Curie-Weiss temperature: theory against experiment

### Sr2CuWO6 (I4/m)
| source | value | notes |
|---|---|---|
| r2SCAN | -89 K | calculated |
| expt. | -116 K | - |

### spherocobaltite (CoCO3)
| source | value | notes |
|---|---|---|
| r2SCAN+U | -26 K | calculated |
| expt. | -52 K | - |

### Mn(SCN)2 (C2/m)
| source | value | notes |
|---|---|---|
| r2SCAN | -212 K | calculated |
| expt. | -115 K | from the magnetic susceptibility, on a powder |

### CrS (C2/c)
| source | value | notes |
|---|---|---|
| r2SCAN linear response | -221 K | calculated |
| expt. | -695 K | - |

### haydeeite (Cu3Mg(OH)6Cl2)
| source | value | notes |
|---|---|---|
| r2SCAN+U+rVV10 | 22 K | calculated |
| expt. | 20.6 K | haydeeite, single crystal, x about 1 in Cu(4-x)Mgx(OH)6Cl2, Curie-Weiss susceptibility |

### monoclinic Fe2(SO4)3
| source | value | notes |
|---|---|---|
| r2SCAN+U | -78 K | calculated |
| expt. | -82 K | monoclinic |

### NiWO4 (P2/c)
| source | value | notes |
|---|---|---|
| r2SCAN+U | -17 K | calculated |
| expt. | -106 K | along a, by magnetic susceptibility, on a single crystal |
| expt. | -91 K | along c, by magnetic susceptibility, on a single crystal |

### perovskite NaMnF3
| source | value | notes |
|---|---|---|
| r2SCAN+U fit to orders | -87 K | calculated |
| r2SCAN+U | -87 K | calculated |
| expt. | -117 K | distorted perovskite, from high-temperature susceptibility |

### CsMnCl3 (R-3m)
| source | value | notes |
|---|---|---|
| r2SCAN+U+rVV10 | -115 K | calculated |
| expt. | -145 K | trigonal |

### hauerite (MnS2) (Pa-3)
| source | value | notes |
|---|---|---|
| r2SCAN | -623 K | calculated |
| expt. | -598 K | pyrite, C2 |
| expt. | -592 K | hauerite (pyrite type), fit above 300 K, magnetic susceptibility |
| expt. | -590 K | - |
| expt. | -600 K | pyrite |

### O3-NaCrO2 (R-3m)
| source | value | notes |
|---|---|---|
| r2SCAN+U | -118 K | calculated |
| expt. | -290 K | roughly, from the magnetic susceptibility |

### Ni2ScSbO6 (R3)
| source | value | notes |
|---|---|---|
| r2SCAN+U | -63 K | calculated |
| expt. | -120 K | from the magnetic susceptibility, on a powder |

### CoAl2O4 (Fd-3m)
| source | value | notes |
|---|---|---|
| r2SCAN+U | -58 K | calculated |
| expt. | -104 K | spinel, 8% Co on B site, magnetic susceptibility |
| expt. | -109 K | by SQUID magnetometry, on a powder |
| expt. | -89 K | spinel, 4% inversion |

### Na2Cu2TeO6 (C2/m)
| source | value | notes |
|---|---|---|
| r2SCAN+U | -25 K | calculated |
| expt. | -87 K | fitted between 300 and 600 K, from the magnetic susceptibility |

### CrF3 (R-3c)
| source | value | notes |
|---|---|---|
| r2SCAN+U | -24 K | calculated |
| r2SCAN+U fit to orders | -24 K | calculated |
| expt. | -124 K | - |
| expt. | -125 K | rhombohedral |

### double perovskite LiLa2MoO6
| source | value | notes |
|---|---|---|
| r2SCAN+U | 12 K | calculated |
| expt. | -45 K | from the Curie regime above about 150 K, from the magnetic susceptibility |